DFT results

compound & symmetry & case & functional & remark & result & measured \\
\hline
W2Re2S7Se & P3m1 & - & r²SCAN+D3(BJ) & without LO-TO splitting & highest zone-center phonon 435 cm-1 & - \\
V$_{4}$Rh$_{4}$Ga$_{2}$BiSb & I$\bar{4}$, #82 & - & PBEsol & without LO-TO splitting & highest zone-center phonon 277 cm-1 & - \\
W$_{2}$GeSi$_{3}$ & P4/nmm, #129 & - & PBEsol & - & lowest optical phonon at the zone centre (negative if imaginary) 132.4 cm⁻¹; resistivity from phonons at 300 K (in the basal plane) 17.92 μΩ cm; resistivity from phonons at 300 K (along c) 10.57 μΩ cm; electron-phonon coupling constant λ 0.108; electrons' mean free path at 300 K 32.05 nm & - \\
Sr$_{3}$YAl$_{8}$ intermetallic & P3m1, #156 & - & HSE06 & - & density of states within about 0.4 eV of the Fermi level 0.455 states/eV per atom & - \\
EuGe2-type BaSi$_{2}$ & - & -1.5% biaxial strain in the (11-20) plane & PBEsol & - & density of states within about 0.2 eV of the Fermi level 0.390 states/eV per atom; Drude plasma energy (mean over directions) 4.206 eV; energy relative to the unstrained cell 4.022 meV/atom; mean in-plane stress, positive in tension -1.771 GPa & - \\
YSc2InN4 & Pmm2 & +2% biaxial strain in the (010) plane, other dimensions held & SevenNet-0 (machine-learned potential) & - & energy relative to the unstrained cell 12.34 meV/atom; mean in-plane stress, positive in tension 7.397 GPa & - \\
Ag$_{2}$VPO$_{6}$ & C2/m, #12 & at 8 GPa & r2SCAN & - & volume 11.2 Å³/atom & Ag2VPO6 (C2/m) at ambient pressure: volume = 12.33 Å³/atom (diffraction) \\
KLi$_{2}$Bi intermetallic & R$\bar{3}$m, #166 & - & PBEsol & - & elastic constant C33 17.65 GPa; elastic constant C44 6.49 GPa; Poisson's ratio (Hill average) 0.175; longitudinal speed of sound in a polycrystal 2.907 km/s; transverse speed of sound in a polycrystal 1.825 km/s; elastic Debye temperature 195.6 K & - \\
Sc3Pb2 & R-3m & - & HISS & - & volume 27.2 Å³/atom & - \\
NaAl$_{2}$S$_{3}$I & Cm, #8 & -1.5% biaxial strain in the (001) plane & MACE-MPA-0 (machine-learned potential) & - & energy relative to the unstrained cell 2.460 meV/atom; mean in-plane stress, positive in tension -1.004 GPa & - \\
PtCuPSe$_{2}$ & Cmc2$_{1}$, #36 & - & HSE06 & - & formation energy -0.48 eV/atom & - \\
Ag$_3$Cu$_3$NbTa & P4mm & - & r2SCAN & without LO-TO splitting & highest zone-center phonon 231 cm-1 & - \\
V$_{2}$Ru$_{5}$Ir intermetallic & Amm2, #38 & - & PET-MAD-S 1.6 (machine-learned potential) & - & shear modulus (Hill average) 86.02 GPa; Young's modulus (Hill average) 229.9 GPa; Poisson's ratio (Hill average) 0.336; longitudinal speed of sound in a polycrystal 5.333 km/s; transverse speed of sound in a polycrystal 2.650 km/s; elastic Debye temperature 371.4 K & - \\
Ga$_{2}$SbBi & P$\bar{4}$m2, #115 & - & PET-OMAD-S (machine-learned potential) & - & bulk modulus 43 GPa & - \\
zinc tin telluride (ZnSnTe$_{2}$) & R$\bar{3}$m, #166 & - & BEEF-vdW & - & density of states within about 0.2 eV of the Fermi level 0.200 states/eV per atom & - \\
barium iron oxide (BaFe$_{2}$O$_{6}$) & P$\bar{3}$1m, #162 & - & HSE06 & not the ground state & elastic constant C33 148.3 GPa; elastic constant C44 36.41 GPa; highest zone-centre vibration of the computed cell 687.5 cm⁻¹; largest spin moment on one atom 2.689 μB; Poisson's ratio (Hill average) 0.308; longitudinal speed of sound in a polycrystal 5.911 km/s & - \\